Computed values

At the r2SCAN meta-GGA level, Cu2Rh2La3Si4 [Immm] shows a Fermi-level density of states of 0.54 per eV per atom.
At the r2SCAN meta-GGA level, TiHf2Mg [P4/mmm] shows a modulus of rigidity (G) of 44.1 GPa, a Young's modulus of 112 GPa, a Poisson ratio of 0.27, a density of 8.47 g cm⁻³, a bulk modulus B of 80.9 GPa and a universal anisotropy of 0.82.
At the r2SCAN meta-GGA level, NiMoTi2 [P4/mmm] shows a number of electrons in occupied 3d states per Ti atom of 2.8, an occupied Ti 3d band centre relative to E_F of -1.83 eV, a number of electrons in occupied 4d states per Mo atom of 5.6, an occupied Mo 4d band centre relative to E_F of -1.81 eV, a number of electrons in occupied 3d states per Ni atom of 8.8 and an occupied Ni 3d band centre relative to E_F of -2.36 eV.
According to r2SCAN+rVV10, PuCu2Rb3Cl9 [C2/m] has a volume magnetization μ_0M of 0.12 T and a DOS spin polarization at E_F of 100 %.
At the r2SCAN meta-GGA level, CdPbOS [P63mc] shows a Cd–O nearest-neighbor distance of 2.16 Å, a Pb–O nearest-neighbor distance of 2.44 Å and a Cd–S nearest-neighbor distance of 2.53 Å.
According to r2SCAN+rVV10, Ca3PdSn3Bi2 [P-62m] has an unscreened Drude plasma frequency ħω_p of 4.31 eV, a lowest unscreened intraband plasma energy over electric-field directions of 3.63 eV, a lowest plasmon energy of 12.90 eV, a fraction of incident sunlight absorbed by an opaque specimen of 44 %, a daylight transmission at 10 nm thickness of 27 % and a spectral width of the hyperbolic regime of 0.00 eV.
At the r2SCAN+U level, Fr2V3O8 [P4bm] shows a m_n* parallel to the (001) plane of 8.1 mₑ and an effective electron mass in the c direction of 21 mₑ.
At the r2SCAN meta-GGA level, Pd6MnTa [P4/mmm] (remark: metallic, and in good metals electrons carry most of the heat) shows a Pugh ratio (K/G) of 2.19, a longitudinal wave speed c_L of 5.00 km s⁻¹, a transverse acoustic velocity of 2.66 km s⁻¹, a Debye sound velocity v_D of 2.98 km s⁻¹, a θ_D of 359 K and a minimum lattice thermal conductivity κ_min of 0.94 W/m·K.
According to r2SCAN meta-GGA, Na4BaO3 [Cc] has an n-type DOS effective mass of 0.41 mₑ, a N_C (300 K) of 6.6e+18 cm^-3, an energy distance from the lowest conduction band to the next of 2.19 eV, a hole effective mass of 5.8 mₑ, a m*_DOS,h of 8.5 mₑ and a hole effective density of states (Nv) at 300 K of 6.3e+20 cm^-3.
At the HSE06 hybrid DFT level, (CH6N3)(BF4) [R3m] shows a calculated band gap E_g of 7.35 eV. In the lab, (CH6N3)(BF4) (R3m) shows an optical gap of 6.42 eV (UV transmission cut-off edge).
According to r2SCAN meta-GGA, Cu6BiS6 [Cm] has a worst-axis resistivity scaling figure of merit ρ_0 × λ of 63.9 ×10⁻¹⁶ Ω m².
At the r2SCAN meta-GGA level, PdTe [Imm2] shows an Im ε_inter at ħω = 0.5 eV of 77, an Im ε_inter at ħω = 0.75 eV of 64, an Im ε_inter at ħω = 1 eV of 55, an Im ε_inter at ħω = 1.25 eV of 35, an Im ε_inter at ħω = 1.5 eV of 27 and an Im ε_inter at ħω = 2 eV of 13.
According to r2SCAN+rVV10, C6H6BiCl4N3 [P-1] has a hole eff. mass (4° from [01−1]) of 2.7 mₑ, a m_h* (5° from a*) of 16 mₑ and a hole eff. mass (17° from [011]) of 30 mₑ.
According to r2SCAN meta-GGA, Y2MnAlC [P4/mmm] has a Fermi-level density of states of 0.39 per eV per atom.
According to r2SCAN meta-GGA, SiP2O7 [P-1] has an energy spacing of the two uppermost valence bands of 0.02 eV.
According to r2SCAN meta-GGA, HoCoC [P42/mmc] has a Ho 5d projected DOS at the Fermi level (states/eV per Ho atom) of 0.083, a Co 3d projected DOS at the Fermi level (states/eV per Co atom) of 0.56 and a C 2p projected DOS at the Fermi level (states/eV per C atom) of 0.088.
According to r2SCAN meta-GGA, Al2Ag9Sr3 [Immm] has an average Bader volume of Sr of 19.5 Å3, an average Bader volume of Ag of 24.8 Å3 and an average Bader volume of Al of 16.4 Å3.
At the r2SCAN meta-GGA level, IrZrP [P21/m] shows an Ir–P nearest-neighbor distance of 2.38 Å and a Zr–P nearest-neighbor distance of 2.66 Å.
According to r2SCAN meta-GGA, CoLaGe2 [Cmmm] has a number of electrons in occupied 4s states per Ge atom of 1.4, an occupied Ge 4s band centre relative to E_F of -8.82 eV, a number of electrons in occupied 4p states per Ge atom of 2.8 and an occupied Ge 4p band centre relative to E_F of -3.08 eV.
According to r2SCAN meta-GGA, the 119Sn nuclear gamma resonance (NGR) spectrum of Sn2In2Ba3 [Immm] has a δ(Sn) relative to CaSnO3 or SnO2 of 1.97 mm/s, a quadrupole splitting ΔE_Q of Sn of 0.92 mm/s, an electric field gradient V_zz at Sn of -10.4 ×10²¹ V/m² and an asymmetry parameter of the electric field gradient at Sn of 0.60.
At the r2SCAN meta-GGA level, AgPdO5As [C2/c] shows a volume-normalised absorption cross-section of a small spherical particle in water over 400–700 nm of 18 μm²/μm³ and a volume-normalised absorption cross-section of a small spherical particle in water over 700–1350 nm of 7.9 μm²/μm³.
At the r2SCAN+rVV10 level, Ir3La8Te4Se [R-3m] shows an average Bader volume of La of 23.1 Å3, an average Bader volume of Ir of 34.5 Å3, an average Bader volume of Te of 42.0 Å3 and an average Bader volume of Se of 32.7 Å3.
At the r2SCAN meta-GGA level, Ni2MgGe2 [I4/mmm] shows an average partial charge on magnesium by Bader partitioning of 1.65 e, an average partial charge on nickel by Bader partitioning of -0.31 e and an average partial charge on germanium by Bader partitioning of -0.52 e.
At the r2SCAN+rVV10 level, PuPa3Cs4S12 [Im-3m] shows an n-type DOS effective mass of 8.7 mₑ, a N_C (300 K) of 6.4e+20 cm^-3, a spacing of the two lowest conduction bands in the spin channel of the CBM of 0.00 eV, a hole effective mass of 0.75 mₑ, a m*_DOS,h of 3.2 mₑ and a hole effective density of states (Nv) at 300 K of 1.4e+20 cm^-3.